{"compound": "Sc3IrGa2Al3", "space_group": "P-62m", "method": "r²SCAN", "electron-phonon resistivity at 300 K [micro-ohm cm]": 26.9}
{"compound": "Sc2TiC2", "space_group": "C2/c, monoclinic", "system": "at the lattice parameters of Sc2VC2", "method": "r²SCAN", "remark": "doubtful", "electron-phonon resistivity at 300 K [micro-ohm cm]": 50.7}
{"compound": "Ti6AlSb2", "space_group": "P-62m, hexagonal", "method": "GGA-PBEsol", "remark": "doubtful", "electron-phonon resistivity at 300 K [micro-ohm cm]": 58.4}
{"compound": "SrHfCu4Al2", "space_group": "P-6m2", "method": "GGA-PBEsol", "electron-phonon resistivity at 300 K [micro-ohm cm]": 25.7}
{"compound": "modified-fluorite RuO2", "method": "r²SCAN", "electron-phonon resistivity at 300 K [micro-ohm cm]": 20.5, "experiment": "RuO2 (rutile, P42/mnm): resistivity = 35.2 μΩ cm (300 K)"}
{"compound": "Mo4ZnC2P", "space_group": "P-6m2, hexagonal", "method": "GGA-PBEsol", "electron-phonon resistivity at 300 K [micro-ohm cm]": 38.3}
{"compound": "beta-SrSi2", "space_group": "I4_1/amd, tetragonal", "method": "GGA-PBEsol", "electron-phonon resistivity at 300 K [micro-ohm cm]": 29.1}
{"compound": "CaGe2Si2", "space_group": "P63/mmc", "method": "GGA-PBEsol", "electron-phonon resistivity at 300 K [micro-ohm cm]": 41.2}
{"compound": "LaScPd2Ga2", "space_group": "P-3m1, trigonal", "method": "GGA-PBEsol", "electron-phonon resistivity at 300 K [micro-ohm cm]": 43.9}
{"compound": "Mg2Pd3Sn2", "space_group": "R3m", "method": "GGA-PBEsol", "electron-phonon resistivity at 300 K [micro-ohm cm]": 12.5}
{"compound": "SrPdAuAg", "space_group": "I-4m2", "system": "on the lattice of CaPdAuAg", "method": "GGA-PBEsol", "electron-phonon resistivity at 300 K [micro-ohm cm]": 6.9}
{"compound": "NbMo7", "space_group": "Im-3m, cubic", "method": "GGA-PBEsol", "electron-phonon resistivity at 300 K [micro-ohm cm]": 4.8}
{"compound": "WV3C4", "space_group": "Pmm2", "system": "on the lattice of WMo3C4", "method": "GGA-PBEsol", "remark": "doubtful", "electron-phonon resistivity at 300 K [micro-ohm cm]": 100.2}
{"compound": "Nb2W2C3", "space_group": "R3m, rhombohedral", "method": "r²SCAN", "electron-phonon resistivity at 300 K [micro-ohm cm]": 51.7}
{"compound": "Ta2WMoAs4", "space_group": "Amm2", "method": "GGA-PBEsol", "electron-phonon resistivity at 300 K [micro-ohm cm]": 18.4}
{"compound": "TiIn", "space_group": "P4/mmm", "method": "r²SCAN", "electron-phonon resistivity at 300 K [micro-ohm cm]": 16.1}
{"compound": "W3TiC2Si2", "space_group": "P3m1", "method": "r²SCAN", "electron-phonon resistivity at 300 K [micro-ohm cm]": 76.3}
{"compound": "Hf2Nb2Al3", "space_group": "P6/mmm", "method": "r²SCAN", "electron-phonon resistivity at 300 K [micro-ohm cm]": 51.0}
{"compound": "ZrTiSb", "space_group": "P4/nmm, tetragonal", "method": "r²SCAN", "electron-phonon resistivity at 300 K [micro-ohm cm]": 26.8}
{"compound": "Zr2MgIn", "space_group": "Pmmm, orthorhombic", "method": "GGA-PBEsol", "electron-phonon resistivity at 300 K [micro-ohm cm]": 25.0}
{"compound": "Hf2GeN", "space_group": "P63/mmc", "system": "on the lattice of Ti2GeN", "method": "r²SCAN", "electron-phonon resistivity at 300 K [micro-ohm cm]": 11.6}
{"compound": "La3ZnAl3Si2", "space_group": "P-62m, hexagonal", "method": "GGA-PBEsol", "electron-phonon resistivity at 300 K [micro-ohm cm]": 72.3}
{"compound": "TaRuAl", "space_group": "Cmcm, orthorhombic", "method": "r²SCAN", "electron-phonon resistivity at 300 K [micro-ohm cm]": 38.2}
{"compound": "Cu5AgSi", "space_group": "P4/mmm, tetragonal", "system": "at the lattice parameters of Pd5AgSi", "method": "r²SCAN", "electron-phonon resistivity at 300 K [micro-ohm cm]": 16.4}
{"compound": "LaAlGe", "space_group": "P6/mmm, hexagonal", "method": "r²SCAN", "electron-phonon resistivity at 300 K [micro-ohm cm]": 54.5, "experiment": "LaAlGe (body-centred tetragonal, LaPtSi type, I41md): resistivity = 68 μΩ cm (single crystal, 300 K)"}
{"compound": "TaTi2AlB8", "space_group": "P6/mmm, hexagonal", "method": "r²SCAN", "electron-phonon resistivity at 300 K [micro-ohm cm]": 15.7}
{"compound": "Sc2NiZn", "space_group": "Fm-3m", "method": "r²SCAN", "electron-phonon resistivity at 300 K [micro-ohm cm]": 26.5}
{"compound": "ordered TiNb0.5Ta1.5N3", "space_group": "R3, rhombohedral", "method": "GGA-PBEsol", "electron-phonon resistivity at 300 K [micro-ohm cm]": 20.6}
{"compound": "Ti4AgAl5", "space_group": "P4/mmm, tetragonal", "method": "r²SCAN", "electron-phonon resistivity at 300 K [micro-ohm cm]": 23.0}
{"compound": "Sc3ZnC", "space_group": "P6_3/m, hexagonal", "system": "at the lattice parameters of Sc3ZnO", "method": "GGA-PBEsol", "electron-phonon resistivity at 300 K [micro-ohm cm]": 89.7}
{"compound": "Ca3MgO", "space_group": "Pm-3m", "method": "GGA-PBEsol", "electron-phonon resistivity at 300 K [micro-ohm cm]": 21.1}
{"compound": "Ti2As3S", "space_group": "P4mm, tetragonal", "method": "r²SCAN", "electron-phonon resistivity at 300 K [micro-ohm cm]": 46.5}